DFT results

r2SCAN+rVV10 predicts that trigonal Zr2B3Bi (P-3m1) has a volume of 14.6 Å3/atom.
r2SCAN predicts that tetragonal AlSi2As (I-42d) has a volume of 22.3 Å3/atom.
r2SCAN+D4 predicts that monoclinic PtAu2Se4 (P2/m) has a volume of 24.9 Å3/atom.
r2SCAN gives HfTiO4 (I-4m2) a volume of 12.7 Å3/atom.
r2SCAN predicts that monoclinic Sr3LaAs2Te (C2) has a volume of 31.6 Å3/atom.
r2SCAN+rVV10 predicts that CaHf2N3 (C2/m) has a volume of 12.2 Å3/atom.
r2SCAN predicts that FeNi5Rh2 (I4/mmm) has a volume of 11.7 Å3/atom.
HSEsol predicts that tetragonal K40Cu8PtO16Se7 (I4/mmm) has a volume of 26.4 Å3/atom.
r2SCAN+rVV10 predicts that tetragonal Li2Pd5AlI4 (I4/mmm) has a volume of 22.9 Å3/atom.
r2SCAN+rVV10 predicts that tetragonal Cd2SnSe4 (I-4) has a volume of 28.2 Å3/atom.
r2SCAN gives orthorhombic Bi12MnO20 (I222) a volume of 16.1 Å3/atom. Measurements on Bi12MnO20 (I23) find a volume of 16.22 Å³/atom (293 K, diffraction).
r2SCAN gives tetragonal Fe7Co16BeSn7P (I4mm) a volume of 12.8 Å3/atom.
r2SCAN+rVV10 predicts that orthorhombic CaHg2Cd3F12 (Pmm2) has a volume of 13.3 Å3/atom.
r2SCAN gives tetragonal Th3Al2C (I4/mmm) a volume of 24.9 Å3/atom.
HSE06 gives wurtzite-derived cadmium germanium nitride a volume of 13.1 Å3/atom.
r2SCAN+rVV10 gives Cs4AgI3 (P4/mmm) a volume of 45.9 Å3/atom.
r2SCAN+U predicts that triclinic Mn2ScTaO6 (P1) has a volume of 12.2 Å3/atom.
revTPSS predicts that Ti4Ru7As6 (Im-3m) has a volume of 14.7 Å3/atom.
r2SCAN predicts that triclinic Ag7(SeO3)4 (P1) has a volume of 14.9 Å3/atom.
r2SCAN gives tetragonal NiPd3 (I4/mmm) a volume of 14.0 Å3/atom.
r2SCAN+U predicts that monoclinic V5O12 (C2) has a volume of 11.4 Å3/atom.
r2SCAN gives triclinic Lu7ScHf6N14 (P1) a volume of 12.3 Å3/atom.
r2SCAN gives orthorhombic HfTaN2 (Pbcm) a volume of 11.1 Å3/atom.
r2SCAN predicts that Ba9Pd6O2 (R-3) has a volume of 30.9 Å3/atom.
r2SCAN gives Ru4Ge3 (I-43d) a volume of 14.5 Å3/atom.
r2SCAN gives LiSr7GdMg7O16 (Pm) a volume of 13.1 Å3/atom.
r2SCAN+rVV10 gives Cs6Ag2Ta3Te12 (Fddd) (no spin) a volume of 41.6 Å3/atom.
r2SCAN gives hexagonal Sc2Fe3Co (P63/mmc) a volume of 14.5 Å3/atom.
r2SCAN predicts that YAgZnF6 (P3) has a volume of 11.9 Å3/atom.
r2SCAN predicts that CuAuBe4 (F-43m) has a volume of 9.8 Å3/atom.
r2SCAN predicts that triclinic Na15CuSi16O16N16 (P1) (spin-restricted) has a volume of 11.5 Å3/atom.
r2SCAN+rVV10 gives Ni3In (P63/mmc) (no spin) a volume of 12.5 Å3/atom.